DFT results

monoclinic ordered Sr0.5Ca0.5BiF5 (space group C2, #5) by r²SCAN -> mean electronic relative permittivity 2.852, long-wavelength refractive index (mean over directions) 1.689
tetragonal NaClF (space group I4/mmm, #139) by EV93 -> mean electronic relative permittivity 2.462, long-wavelength refractive index (mean over directions) 1.569, birefringence (extraordinary less ordinary index) 0.397
monoclinic Cd2ZnBeS2Se2 (space group Pm, #6) by GGA-PBEsol -> mean electronic relative permittivity 6.566, long-wavelength refractive index (mean over directions) 2.562
cubic TaRbF6 (space group Fm-3m, #225), ε_[001] = +2%, uniaxial by r2SCAN+D3(BJ)-ATM -> mean electronic relative permittivity 1.652, long-wavelength refractive index (mean over directions) 1.285, birefringence (extraordinary less ordinary index) -0.002
trigonal RhAgCs2Cl6 (space group P-3m1, #164) by AM05 -> mean electronic relative permittivity 3.324, long-wavelength refractive index (mean over directions) 1.823
orthorhombic InKS3 (space group Cmc21, #36) by GGA-PBEsol (remark: doubtful) -> mean electronic relative permittivity 9.771, long-wavelength refractive index (mean over directions) 3.126
β-Ga2Se3, -0.8% (001) biaxial strain by GGA-PBEsol (remark: doubtful) -> mean electronic relative permittivity 8.655, long-wavelength refractive index (mean over directions) 2.942 [observed: unstrained Ga2Se3 (F-43m): refractive index 2.7 (Wemple-DiDomenico fit to the index from reflectance below the gap); unstrained Ga2Se3 (phase not stated): electronic permittivity 8.9]
InGa2AlAs4 (space group R3m), on the lattice of InGa2AlP4 by r2SCAN+D3(BJ)-ATM (remark: doubtful) -> mean electronic relative permittivity 9.843, long-wavelength refractive index (mean over directions) 3.137
triclinic Ga2MgSeS2Te (space group P1, #1) by r²SCAN -> mean electronic relative permittivity 5.791, long-wavelength refractive index (mean over directions) 2.406
tetragonal AgPN2 (space group I-42d, #122) by GGA-PBEsol -> mean electronic relative permittivity 6.210, long-wavelength refractive index (mean over directions) 2.492, birefringence (extraordinary less ordinary index) -0.069
orthorhombic Ga2InP3 (space group Cmc21, #36), +2.4% (100) biaxial strain by GGA-PBEsol (remark: doubtful) -> mean electronic relative permittivity 11.05, long-wavelength refractive index (mean over directions) 3.324
monoclinic ordered BeZnTe1.5S0.5 (space group Cm, #8) by GGA-PBEsol -> mean electronic relative permittivity 7.938, long-wavelength refractive index (mean over directions) 2.817
monoclinic Ag2CaSiSTe3 (space group Cm, #8) by GGA-PBEsol (remark: doubtful) -> mean electronic relative permittivity 9.000, long-wavelength refractive index (mean over directions) 3.000
CuAl3P2Se2 (space group P-4m2) by GGA-PBEsol (remark: doubtful) -> mean electronic relative permittivity 8.285, long-wavelength refractive index (mean over directions) 2.878
monoclinic CaK2IBr3 (space group Cm, #8) by GGA-PBEsol -> mean electronic relative permittivity 3.157, long-wavelength refractive index (mean over directions) 1.777
MgY2O4 (space group Fd-3m) by r2SCAN+D3(BJ) -> mean electronic relative permittivity 3.470, long-wavelength refractive index (mean over directions) 1.863, birefringence (extraordinary less ordinary index) 0.000
tetragonal Sn2CdBeP4 (space group I-4, #82) by GGA-PBEsol (remark: doubtful) -> mean electronic relative permittivity 12.21, long-wavelength refractive index (mean over directions) 3.495
monoclinic Zn6S5O (space group Pm, #6) by GGA-PBEsol (remark: doubtful) -> mean electronic relative permittivity 6.203, long-wavelength refractive index (mean over directions) 2.491
monoclinic AuKRbAs (space group P21/m, #11) by r²SCAN (remark: doubtful) -> mean electronic relative permittivity 6.211, long-wavelength refractive index (mean over directions) 2.492
hexagonal NiBaO3 (space group P63mc, #186), ε_[11-20] = +1.5%, uniaxial by GGA-PBEsol (remark: doubtful) -> mean electronic relative permittivity 6.291, long-wavelength refractive index (mean over directions) 2.508
tetragonal AcBaO2Br (space group I4mm, #107) by GGA-PBEsol -> mean electronic relative permittivity 4.086, long-wavelength refractive index (mean over directions) 2.021, birefringence (extraordinary less ordinary index) -0.114
tetragonal AlCd2AgSe4 (space group I-4, #82), pressurized to 2 GPa by GGA-PBEsol (remark: doubtful) -> mean electronic relative permittivity 7.755, long-wavelength refractive index (mean over directions) 2.785
monoclinic YAcNa2Te2S2 (space group P2/m, #10) by GGA-PBEsol -> mean electronic relative permittivity 6.105, long-wavelength refractive index (mean over directions) 2.471
trigonal CaSr2S3 (space group P-3m1, #164) by GGA-PBEsol -> mean electronic relative permittivity 4.978, long-wavelength refractive index (mean over directions) 2.231, birefringence (extraordinary less ordinary index) 0.003
monoclinic ordered Mg0.2Zn0.8Se0.6Te0.4 (space group Cm, #8) by GGA-PBEsol (remark: doubtful) -> mean electronic relative permittivity 7.469, long-wavelength refractive index (mean over directions) 2.733
trigonal ordered Cs0.5K0.5AgTe (space group P-3m1, #164), at the lattice parameters of CsKNa2Te2 by GGA-PBEsol (remark: doubtful) -> mean electronic relative permittivity 7.710, long-wavelength refractive index (mean over directions) 2.777
triclinic CdBeGeSO3 (space group P1, #1) by GGA-PBEsol -> mean electronic relative permittivity 4.496, long-wavelength refractive index (mean over directions) 2.120
Na2HOBr (space group P21/m) by AM05 -> mean electronic relative permittivity 2.698, long-wavelength refractive index (mean over directions) 1.643
tetragonal ScAuTe2 (space group I-42d, #122) by SOGGA (remark: doubtful) -> mean electronic relative permittivity 12.28, long-wavelength refractive index (mean over directions) 3.504
tetragonal AuLiCl2 (space group I-42d, #122) by GGA-PBEsol (remark: doubtful) -> mean electronic relative permittivity 4.048, long-wavelength refractive index (mean over directions) 2.012
tetragonal ordered Si0.75Ge0.25O2 (space group P-4, #81) by r²SCAN -> mean electronic relative permittivity 2.266, long-wavelength refractive index (mean over directions) 1.505, birefringence (extraordinary less ordinary index) 0.009
monoclinic Bi3Rb2CsTe2SSe3 (space group Cm, #8) by r²SCAN -> mean electronic relative permittivity 8.470, long-wavelength refractive index (mean over directions) 2.910